First-principles data

Q: What does HSE06+D3(BJ) give for an ultrathin sheet of SnS2 (tin disulfide) (double layer, interlayer rotation 180°, S over a subsurface S site)?
A: The calculated band gap is 2.29 eV.

Q: What does PBE0@PBE give for an ultrathin sheet of GaTe (gallium telluride) (180°-twisted bilayer, Te-on-Ga stacking)?
A: The calculated smallest direct gap is 2.579 eV.

Q: What does PBEsol0 give for an ultrathin sheet of WS2 (tungsten disulfide) (bilayer, one layer rotated by 180°, S directly above S)?
A: The electron affinity is 3.41 eV.

Q: What does LDA give for 2H-tungsten diselenide (space group P6_3/mmc)?
A: The atomic volume is 19.5 Å³/atom.
In experiments on it, the volume is 20.15 Å³/atom (diffraction).

Q: What does MACE-MPA-0 (machine-learned potential) give for MnAs (manganese arsenide) (space group P6_3/mmc)?
A: The enthalpy of formation is -0.28 eV per atom.
In the lab, it shows a formation enthalpy of -57 kJ/mol (hexagonal, 298 K).

Task: estimate the HSE06@PBE result for an ultrathin sheet of Ga1 In1 Te2 (bilayer, one layer rotated by 180°, Te directly above Te).
Answer: calculated smallest direct gap 1.754 eV

Task: estimate the RPBE result for Fe1 Mn1 Si4 W2 (space group Pmc2_1) (2/2 superlattice).
Answer: density of states N(E) averaged over approximately E_F ± 0.4 eV 0.597 states/eV per atom, spin polarisation in the vicinity of the Fermi level -2.31 % and maximum local spin moment 1.198 μB

Task: estimate the PBE result for C1 N1 Ta2 Ti2 (space group Cmmm) (1/1 superlattice).
Answer: enthalpy of formation -0.84 eV per atom

Task: estimate the RPBE result for RbKCl2 (space group P4/mmm) (3 + 3 superlattice).
Answer: atomic volume 32.8 Å³/atom

Task: estimate the SevenNet-0 (machine-learned potential) result for Sc2TaNbAuAg (space group Cm) (1 + 1 superlattice).
Answer: VRH shear modulus G 30.22 GPa, Young's modulus (Voigt–Reuss–Hill average) 83.12 GPa and highest zone-center phonon frequency of the computed cell 234.2 1/cm

Task: estimate the PBE+D3(BJ) result for WMoS2TeSe (space group P3m1) (1 + 1 superlattice).
Answer: atomic volume 19.4 Å³/atom

Q: What does PBE+D3(BJ) give for an ultrathin sheet of S1 Se1 W1 (180°-twisted bilayer, S-on-W stacking)?
A: The a is 3.219 Å, the average nearest-neighbor distance ⟨d_NN⟩ is 2.454 Å, the separation of the outermost nuclei along the surface normal is 9.514 Å and the centre-to-centre interlayer spacing is 6.250 Å.

Task: estimate the PBE+D3(BJ) result for an ultrathin sheet of In2 S1 Se1 (180°-twisted bilayer, Se-on-In stacking) (remark: doubtful).
Answer: electron affinity 4.85 eV

Q: What does PET-OMat-S (machine-learned potential) give for Co1 Cr1 Mn1 Rh1 (space group P4/nmm) (1/1 superlattice)?
A: The enthalpy of formation is 0.03 eV per atom.

Q: What does HSEsol give for an ultrathin sheet of Mo1 S1 Te1 (remark: doubtful)?
A: The electron affinity is 3.24 eV.

Task: estimate the HSE06 result for an ultrathin sheet of FeBr2 (iron(II) bromide) (two stacked monolayers, same orientation, bromine above deeper-lying bromine) (remark: doubtful: the run may have ended in a false, metastable or unconverged electronic or spin state).
Answer: calculated band gap 0.00 eV